{"compound": "rutile O2Sn", "space_group": "P42/mnm", "method": "HSEsol", "T_Debye [K]": 559, "experiment": "Debye temperature = 563 K (rutile)"}
{"compound": "phenacite-type Li2MoO4", "method": "PBE0", "T_Debye [K]": 355}
{"compound": "alpha-NbO2", "space_group": "I41/a", "method": "PBE0", "T_Debye [K]": 605, "experiment": "Debye temperature = 596 K (low-temperature phase (distorted rutile), from elastic constants)"}
{"compound": "trirutile-type NiO6Ta2", "method": "DFT-HSE06", "T_Debye [K]": 504}
{"compound": "Ag", "space_group": "Fm-3m", "method": "HSEsol", "T_Debye [K]": 229, "experiment": "Debye temperature = 225 K (bulk)"}
{"compound": "chalcopyrite As2GeZn", "space_group": "I-42d", "method": "HSEsol", "T_Debye [K]": 341, "experiment": "Debye temperature = 263 K (from elastic constants)"}
{"compound": "gamma-CuI", "method": "PBE0", "T_Debye [K]": 177, "experiment": "Debye temperature = 181 K (zincblende)"}
{"compound": "GdRh2Si2", "space_group": "I4/mmm", "method": "DFT-HSE06", "T_Debye [K]": 464}
{"compound": "pyrite-type PtSb2", "space_group": "Pa-3", "method": "r²SCANh", "T_Debye [K]": 312, "experiment": "Debye temperature = 325 K (single crystal, 300 K, calorimetric, approximate, n-type, n = 2.26e18 cm-3 at 77 K, heat capacity)"}
{"compound": "TmNi2B2C", "space_group": "I4/mmm", "method": "DFT-HSE06", "T_Debye [K]": 457, "experiment": "TmNi2B2C (phase not stated): Debye temperature = 320 K (1.5 to 400 K, calorimetric, specific heat)"}
{"compound": "CdMg3", "space_group": "P63/mmc", "method": "PBE0", "T_Debye [K]": 303, "experiment": "Debye temperature = 290 K"}
{"compound": "Mo", "space_group": "Im-3m", "method": "DFT-HSE06", "T_Debye [K]": 501, "experiment": "Debye temperature = 470 K (bcc (β), calorimetric, low-temperature specific heat)"}
{"compound": "CdI2-type NiTe2", "method": "HSEsol", "T_Debye [K]": 242}
{"compound": "Ni12P7Yb2", "space_group": "P-6", "method": "HSE06+D3", "T_Debye [K]": 433}
{"compound": "tetragonal FeSe", "method": "r²SCANh", "T_Debye [K]": 196, "experiment": "Debye temperature = 223 K (in the orthorhombic phase below about 90 K, from the low-temperature heat capacity, on a single crystal)"}
{"compound": "La2O6S", "space_group": "C2/c", "method": "r²SCANh", "T_Debye [K]": 389, "experiment": "Debye temperature = 360 K (powder, calorimetric, common value for Y, La, Eu compounds, ±50 K)"}